Formula; Symmetry; System; Method; Remark; Result; experimental value
LaYRu4; F-43m; -; SevenNet-0 (machine-learned potential); without LO-TO splitting; highest optical phonon frequency at Γ 160 cm⁻¹; -
Cu3Au-type VIr3; -; -; GGA-PBEsol; without LO-TO splitting; highest optical phonon frequency at Γ 185 cm⁻¹; -
Y3Rh2Ag; P4/mmm; on the lattice of Sc3Rh2Ag; r²SCAN; -; "average nearest-neighbor distance ⟨d_NN⟩ 2.820 Å; average distance from the Y site to its first coordination shell 2.958 Å"; -
K2SnF6; P-31m; -; HSE; -; computed min. direct gap 7.941 eV; -
Rb2NaHgF6; Fm-3m; -; LDA; -; average volume per atom 16 Å³/atom; -
AgIn5; P4/mmm; -; GGA-PBEsol; -; incompressibility 50 GPa; -
CoSn; P2_1/m; cell parameters taken from AuSn; HSE; -; computed band gap 0.0 eV; unstrained CoSn (P6/mmm): band gap 0 eV (metallic, no gap)
TiCu3S4; P-43m; -; LDA; -; formation energy -0.7 eV/atom; -